DFT results

Q: What does PBEsol against the same structure give for ReO3-type F3Sc (compare: structure)?
A: The relative energy ΔE_PBEsol referenced to the lower-energy structure reported for the trial is -62 meV per atom.

Task: estimate the r2SCAN+rVV10 result for CrCuSe4Zr (space group Imma, no. 74).
Answer: mass density 5.74 g cm⁻³, decomposition energy (negative if stable) 11 meV per atom, cohesive energy per atom 4.54 eV per atom and density of states at the Fermi level 0.01 per eV per atom

Q: What does DFT-PBE give for Cu3K3P2 (space group R-3m, no. 166)?
A: The net magnetic moment μ is 0.00 Bohr magnetons per atom.

Task: estimate the r2SCAN+rVV10 result for KNaSe (space group P4/nmm, no. 129).
Answer: mass density 2.76 g cm⁻³ and cohesive energy per atom 2.89 eV per atom

Q: What does PBE+U give for Fe2GeO5 (space group I41/amd)?
A: The formation energy is -1.70 eV per atom.

Task: estimate the hybrid DFT (HSE06) result for CdInAlTe4 (space group I-4).
Answer: theoretical direct band gap 2.15 eV

Q: What does DFT (r2SCAN) give for AgK3 (space group Fm-3m, no. 225)?
A: The net magnetic moment μ is 0.00 Bohr magnetons per atom.

Q: What does HSEsol give for vacancy-ordered double perovskite Br6PtRb2?
A: The theoretical direct band gap is 2.26 eV, the theoretical band gap with SOC is 2.18 eV, the mass density is 4.98 g cm⁻³ and the decomposition energy (negative if stable) is -123 meV per atom.

Q: What does DFT (r2SCAN) give for La2SnTe3 (space group P-4m2, no. 115)?
A: The net magnetic moment μ is 0.00 Bohr magnetons per atom.

Task: estimate the r2SCAN+U result for O6Sr2TcV (space group I4/m, no. 87).
Answer: maximum atomic magnetic moment μ_max 1.41 μB, magnetic polarization J 0.00 T and energetic preference for ferromagnetism over the lowest-lying alternative ordering -143 meV per magnetic atom

Q: What does DFT (r2SCAN) give for AlAu4 (space group F-43m, no. 216)?
A: The atomic volume is 17.2 Å³/atom.
When AlAu4 (P213) is measured, the volume is 16.59 Å³/atom (diffraction).

Q: What does DFT (r2SCAN) give for AgCoCs3O4 (space group P1, no. 1)?
A: The maximum atomic magnetic moment μ_max is 2.91 μB, the magnetic polarization J is 0.00 T and the energetic preference for ferromagnetism over the lowest-lying alternative ordering is -1 meV per magnetic atom.

Q: What does DFT (r2SCAN) give for Ba2Au(PO4)2 (space group C2/m)?
A: The maximum atomic magnetic moment μ_max is 0.48 μB, the magnetic polarization J is 0.00 T and the energetic preference for ferromagnetism over the lowest-lying alternative ordering is -44 meV per magnetic atom.

Q: What does DFT (r2SCAN) give for Ba2Li5N7Zr3 (space group R3m, no. 160)?
A: The formation energy is -1.12 eV per atom.

Q: What does r2SCAN+rVV10 give for AuBr2IrTe (space group P2_1/m, no. 11)?
A: The formation energy is -0.26 eV per atom.

Task: estimate the r2SCANh result for CuK2NbSe4 (space group Fddd, no. 70).
Answer: theoretical energy gap 2.51 eV